First-principles data

We ran DFT-PBE on monoclinic InAl$_2$AsBi$_2$ (Cm, monoclinic) and found that its formation energy is -0.08 eV per atom.

We ran DFT-PBEsol on AlB2-type magnesium diboride and found that its formation energy is -0.14 eV per atom. As measured, it has a formation enthalpy of -13.3 kcal/mol, or -0.192 eV/atom (298 K).

When InGa3O6 (R3) is calculated with DFT-PBE, the formation energy is -1.71 eV per atom.

We ran MACE-MPA-0 (machine-learned potential) on hexagonal PtSTe (P$\bar{6}$m2, hexagonal) (remark: doubtful: it includes the strain energy of another functional's geometry) and found that its formation energy is 0.06 eV per atom.

When rhombohedral HfTaC$_2$ (R$\bar{3}$m, rhombohedral) is calculated with optB88-vdW (remark: doubtful: it includes the strain energy of another functional's geometry), the formation energy is -0.93 eV per atom.

We ran DFT-r2SCAN on Mg2SnSiO6 (R3) and found that its formation energy is -2.60 eV per atom.

When TaNbN2 (Imm2) is calculated with PET-MAD-S 1.6 (machine-learned potential), the formation energy is -1.34 eV per atom.

When C54 niobium disilicide (Fddd, orthorhombic) is calculated with MACE-MPA-0 (machine-learned potential), the formation energy is -0.55 eV per atom. When NbSi2 (P6222) is measured, the formation enthalpy is -161 kJ/mol (give or take 0.017, at 298 K).

When trigonal In$_2$AlGaN$_4$ (P3m1, trigonal) is calculated with PET-OMAD-S (machine-learned potential), the formation energy is -0.44 eV per atom.

We ran MACE-MPA-0 (machine-learned potential) on monoclinic Te$_2$SnO$_6$ (P2$_1$/c, monoclinic) and found that its formation energy is -1.41 eV per atom.

We ran PBE+U on orthorhombic Na$_2$CaVF$_7$ (Imma, orthorhombic) and found that its formation energy is -3.40 eV per atom.

When trigonal MgZn$_2$Te$_3$ (P3m1, trigonal) is calculated with MACE-MPA-0 (machine-learned potential), the formation energy is -0.62 eV per atom.

When WSbO4 (I41/a) is calculated with DFT-PBEsol, the formation energy is -1.60 eV per atom.

We ran DFT-PBE on kagome iron germanide (FM state) and found that its formation energy is -0.13 eV per atom.

When rhombohedral zinc zirconate (ZnZrO$_3$) (R3c, rhombohedral) is calculated with DFT-PBE, the formation energy is -2.55 eV per atom.

We ran LAK on Pb2BiTaO6 (P4/mmm) (remark: doubtful: it includes the strain energy of another functional's geometry) and found that its formation energy is -1.74 eV per atom.

When hexagonal VPtSi (P$\bar{6}$2m, hexagonal) is calculated with DFT-PBE (remark: not the ground state), the formation energy is -0.62 eV per atom.

When CsKCa2P2 (Pmmm) is calculated with DFT (LDA), the formation energy is -0.61 eV per atom.

We ran PBE+U on monoclinic FeCoNb$_2$O$_8$ (Cm, monoclinic) and found that its formation energy is -2.34 eV per atom.

We ran DFT-PBEsol on Ru5PdGe2Si (Amm2) and found that its formation energy is -0.15 eV per atom.

When orthorhombic VW$_2$NbS$_8$ (Pmm2, orthorhombic) is calculated with PBE+D3(BJ), the formation energy is -1.00 eV per atom.

We ran MS2 on marcasite iron disulphide (remark: doubtful: it includes the strain energy of another functional's geometry) and found that its formation energy is -0.68 eV per atom. In the lab, it shows a formation enthalpy of -169.4 kJ/mol (marcasite, 298 K).

We ran DFT (LDA) on monoclinic Mg$_3$ZnO$_4$ (C2/m, monoclinic) (ordering with C2/m symmetry, 46% of pairs unlike) and found that its formation energy is -2.81 eV per atom.

When trigonal In$_2$HfMnSi$_2$ (P$\bar{3}$m1, trigonal) is calculated with SevenNet-0 (machine-learned potential), the formation energy is 0.11 eV per atom.

When orthorhombic In$_2$AlGaN$_2$As$_2$ (Fmm2, orthorhombic) is calculated with DFT-r2SCAN (remark: doubtful: it includes the strain energy of another functional's geometry), the formation energy is -0.22 eV per atom.

When orthorhombic Cd$_2$NiH$_4$ (Cmmm, orthorhombic) is calculated with DFT-PBE (remark: doubtful: it includes the strain energy of another functional's geometry), the formation energy is 0.19 eV per atom.

We ran MACE-MPA-0+D3(BJ) (machine-learned potential) on fluorite-type silicon dioxide and found that its formation energy is -1.95 eV per atom. When SiO2 (alpha, P3121) is measured, the formation enthalpy is -910.94 kJ/mol (298 K).

When Ti3P-type Nb$_3$Si is calculated with BLYP (remark: doubtful: it includes the strain energy of another functional's geometry), the formation energy is -0.30 eV per atom.

We ran DFT-PBEsol on trigonal GeVCSn (P3m1, trigonal) and found that its formation energy is 0.70 eV per atom.

We ran PET-MAD-S 1.6 (machine-learned potential) on HfZrN2F2 (P-4m2) and found that its formation energy is -2.61 eV per atom.

When monoclinic CuZn$_2$O$_3$ (Cm, monoclinic) is calculated with r2SCAN+rVV10 (remark: doubtful: it includes the strain energy of another functional's geometry), the formation energy is -1.29 eV per atom.

We ran DFT-r2SCAN on rhombohedral ScIn$_2$GaO$_6$ (R3, rhombohedral) (remark: doubtful: it includes the strain energy of another functional's geometry) and found that its formation energy is -2.36 eV per atom.